Calculated properties

PBE predicts that Zr_Ti (site 1 of 2) in TiSiC₂ (P3m1) (1 in 8) has an energy of substitution of 0.47 eV.
MACE-MPA-0 (machine-learned potential) gives Ti₂NbHf₂C₅ (Imm2) a G_Hill of 189.2 GPa, an E_VRH of 458.3 GPa, a Poisson's ratio (Voigt–Reuss–Hill average) of 0.211, a longitudinal wave velocity of the polycrystalline aggregate of 7.665 km/s, a polycrystalline transverse sound velocity of 4.640 km/s and a Debye temperature (elastic) of 677.6 K.
rigid-ion Morse (force field) gives the (100) surface plane of lithium calcium silicate (I4̄2m) (10.1 Å film) a surface formation energy of 1.24 J/m².
PBE predicts that the (112̄0) surface plane of ordered Cd₀.₅Hg₀.₅S (R3m) (8.4 Å film) has a CBM depth below vacuum of 4.68 eV.
HSE06@PBE predicts that monoclinic GaInO₃ (C2/m) has a calculated smallest direct gap of 3.426 eV. When it is measured, the band gap is 3.3 eV (β-Ga2O3 type, approximate).
PBEsol predicts that the (100) surface plane of rutile stannic oxide (7.2 Å film) has a mean nearest-neighbour (NN) spacing of 2.024 angstrom, a film thickness measured between the outermost atomic centers of 6.868 angstrom and a closest atom–atom distance of 2.005 angstrom.
PBE gives Sc_Hf in m-hafnia (1 in 8) (remark: doubtful) a total magnetization of the cell of 0.186 Bohr magnetons and a maximum local spin moment of 0.037 Bohr magnetons.
PBE predicts that a neutral Ga-on-Al antisite (site 1 of 2) in InGaAlN3 (P3m1) (36-atom cell, from the pure elements) has an E_form of 1.73 eV.
RPBE gives neutral Rh_Ir (site 1 of 2) in Ir₃RhO₈ (Cmmm) (24-atom cell, from the pure elements) (remark: doubtful: it includes the strain energy of another functional's geometry) an E_form of -0.20 eV.
WC predicts that the (100) surface plane of SnTiSr₂O₆ (I4/m) (8.5 Å film) has a CBM depth below vacuum of 3.64 eV.
MACE-MPA-0 (machine-learned potential) gives MgCdTi2O6 (R3) a compression modulus of 142 GPa.
PBE predicts that ordered Ga₀.₇₅Al₀.₂₅N (Cm) has a calculated smallest direct gap of 2.228 eV. As measured, Ga0.75Al0.25N (alloy, P63mc) has a band gap of 3.95 eV (film, 106 nm, 300 K, spectroscopic ellipsometry).
r2SCAN+SOC gives ordered Zr₀.₅Ti₀.₅HfCN (P4/mmm) a density of states within about 0.4 eV of the Fermi energy of 0.249 states/eV per atom.
PET-OMAD-S (machine-learned potential) gives Mo₂W₂Ta (Fmm2) a volume of 15.9 Å³ per atom.
PBEsol gives tetratantalum hafnium pentacarbide (C2/m) a lattice constant a of 10.48 angstrom, a lattice constant b of 3.158 angstrom, a unit cell dimension c of 7.743 angstrom, a crystal density of 14.32 g/cm^3, a mean nearest-neighbour (NN) spacing of 2.220 angstrom and an interaxial angle β in the conventional cell of 119.5 °.
HSE06@PBE predicts that vacancy-ordered double perovskite Cs2SnBr6 (Fm-3m) has a calculated maximum gap around the Fermi energy of 2.425 eV and a calculated HOMO-LUMO energy gap ΔE_HL of 2.370 eV.
PET-MAD-S 1.6 (machine-learned potential) predicts that the (311) surface plane of manganese metal (Fm3̄m) (13.6 Å film) has a surface formation energy of 3.46 J/m².
PBEsol gives Mg_Al (site 1 of 2) in rhombohedral aluminium carbide (1 in 16) an energy of substitution of 2.45 eV.
PBE gives a (010) thin film of iron monoboride (about 7 Å thick, with Mn for the outermost Fe) a work function of 4.59 eV.
BLYP predicts that the (112̄0) surface plane of palladium(II) selenide (P6₃/mmc) (3.8 Å film) has a work function of 4.40 eV.
WC gives WMg₂CaO₆ (P2₁/c) (remark: doubtful: it includes the strain energy of another functional's geometry) a formation energy from the elements of -2.62 eV per atom.
PET-OMat-S (machine-learned potential) gives neutral Coᵢ in CuCoSi₄ (R3̄m) (24-atom cell, from the pure elements) an E_form of -0.56 eV.
PBEsol predicts that Zn_Ga in ordered ScIn₀.₅Ga₀.₅O₃ (R3) (1 in 4) has a lattice constant a of 5.272 angstrom, a unit cell dimension c of 14.21 angstrom, an average of the 6 shortest interatomic distances from the doping site of 2.089 angstrom and a ΔV/V (per-atom volumes) of 0.587 %.
PBE gives the (010) surface plane of WHfO₄ (Cmmm) (3.5 Å film) a work function of 4.64 eV.